DFT results

Q: What does PET-OMat, harmonic, on a structure that the potential relaxed and DFT didn't give for orthorhombic HfV2O5 (space group Cmcm)?
A: The wavenumber of the lowest-lying q = 0 optical phonon computed with an ML potential (negative for an unstable mode) is 85 cm⁻¹, the MLIP highest zone-center phonon frequency without the non-analytical correction is 722 cm⁻¹, the MLIP-predicted frequency of the softest cell-doubling mode (negative for an unstable mode) is 54 cm⁻¹, the frequency of the most unstable phonon mode with a machine-learned interatomic potential (negative, or 0 if all modes are stable) is 0 cm⁻¹, the phonon ω_max (MLIP) is 770 cm⁻¹ and the MLIP-predicted mean phonon wavenumber is 355 cm⁻¹.

Task: estimate the DFT-HSE06 result for monoclinic Ca2PtIrF8 (space group C2/m).
Answer: computed E_gap 0.00 eV

Task: estimate the r2SCAN+U result for monoclinic Tl2NiGeO5 (space group P21).
Answer: net magnetic moment μ 0.00 μB/atom

Q: What does DFT-HSE06 give for tetragonal ReBO4 (space group I41/amd)?
A: The computed minimum direct band gap is 1.34 eV, the ρ is 8.27 g/cm³ and the energy relative to competing phases is 275 meV atom⁻¹.

Q: What does r2SCAN+U+rVV10 give for monoclinic CoInTeO5 (space group P21)?
A: The heat of formation is -1.40 eV per atom.

Task: estimate the DFT-r2SCAN result for Sr3YScAs4 (space group P-43n).
Answer: heat of formation -1.41 eV per atom

Q: What does r2SCAN+rVV10 give for tetragonal Ag2HgGeTe4 (space group P-42c)?
A: The shear modulus is 12 GPa and the modulus of elasticity is 33 GPa.

Q: What does DFT-r2SCAN give for LaCoNiIr3 (space group P-6m2)?
A: The K0 is 199 GPa.

Task: estimate the r2SCAN+rVV10 result for trigonal LiYZrON2 (space group P3m1).
Answer: shear modulus 52 GPa and modulus of elasticity 136 GPa

Q: What does diffusion Monte Carlo on cohesion (with LDA's fixed nodes, against r2SCAN) give for stishovite (silicon dioxide) (space group P42/mnm)?
A: The change in cohesive energy on going from DFT to diffusion QMC is 0.00 eV per atom.

Task: estimate the DFT-r2SCAN result for monoclinic K2VO(SeO4)2 (space group Cc) (remark: the magnetic order is undecided).
Answer: net magnetic moment μ 0.07 μB/atom

Q: What does DFT-r2SCAN give for monoclinic ordered Na0.5Li1.5HfS3 (space group C2/m) (spin polarization neglected)?
A: The heat of formation is -1.62 eV per atom.

Q: What does a test of r2SCAN+U's magnetic order (no splitting calculated) give for monoclinic lithium nickelate (LiNiO2) (space group P21/c) (remark: not an altermagnet)?
A: The HSE06-calculated average altermagnetic (AM) splitting of opposite-spin bands is 0.000 eV.

Q: What does DFT-r2SCAN give for hexagonal dimolybdenum nitride (Mo2N) (space group P63/mmc)?
A: The volume per atom is 12.0 Å3/atom.
Experiment gives Mo2N (I41/amd) a volume of 11.76 Å³/atom (diffraction).

Q: What does DFT-r2SCAN give for the (112) face of tetragonal MgMn2Ga (space group I4/mmm)?
A: The work function is 3.99 eV.

Task: estimate the r2SCAN+rVV10 result for monoclinic Co3In2P4 (space group P21/m).
Answer: heat of formation -0.32 eV per atom

Task: estimate the DFT-r2SCAN result for tetragonal Mn2Au3 (space group I4/mmm).
Answer: volume per atom 16.7 Å3/atom

Q: What does r2SCAN+U give for monoclinic Cu5O4 (space group C2/m)?
A: The ρ is 6.49 g/cm³ and the energy relative to competing phases is 75 meV atom⁻¹.

Q: What does DFT-PBEsol give for orthorhombic Nb2MnBe2Al (space group Cmcm)?
A: The K0 is 161 GPa.

Task: estimate the r2SCAN+rVV10 result for trigonal ScMn3P3 (space group P-31m).
Answer: maximum atomic magnetic moment μ_max 3.68 μ_B, μ0M 0.00 T and ferromagnetic stabilization energy relative to the lowest competing magnetic order -296 meV per magnetic atom

Q: What does DFT-r2SCAN give for PbCl2-type strontium fluoride?
A: The K0 is 74 GPa.
When it is measured, the bulk modulus is 74 GPa (powder, diamond-anvil X-ray diffraction).

Q: What does r2SCAN+rVV10 give for Zn3NiTe5 (space group P1)?
A: The net magnetic moment μ is 0.00 μB/atom.

Q: What does r2SCAN+rVV10 give for orthorhombic dichromium triselenide (Cr2Se3) (space group Pbcn)?
A: The computed minimum direct band gap is 0.21 eV.

Task: estimate the DFT-r2SCAN result for hexagonal Y4Co9Ni4Cu4Al3 (space group P6/mmm).
Answer: volume per atom 14.3 Å3/atom

Task: estimate the DFT-r2SCAN result for hexagonal NiTa3Nb2N6 (space group P-6m2) (remark: the magnetic order is undecided).
Answer: net magnetic moment μ 0.00 μB/atom

Q: What does r2SCAN+rVV10 give for rhombohedral ScSiTe3 (space group R-3)?
A: The K0 is 26 GPa.

Task: estimate the r2SCAN+rVV10 result for monoclinic Co3In3P4 (space group P21/m).
Answer: heat of formation -0.27 eV per atom

Task: estimate the r2SCAN+rVV10 result for V2AsSe2 (space group C2/m).
Answer: net magnetic moment μ 0.00 μB/atom

Task: estimate the DFT-HSE06 result for orthorhombic Ta2VO6 (space group Pbcn).
Answer: computed minimum direct band gap 2.04 eV

Q: What does r2SCAN+rVV10 give for the (110) face of triclinic Cs8Pb3Sn2S4 (space group P1) (remark: perhaps lowered by a distortion)?
A: The E_surf is 0.23 J m-2.

Task: estimate the r2SCAN+rVV10 result for the (001) face of monoclinic KSbTeSe (space group P21/m).
Answer: ionisation energy 5.11 eV

Task: estimate the DFT-r2SCAN result for body-centered cubic technetium.
Answer: net magnetic moment μ 0.00 μB/atom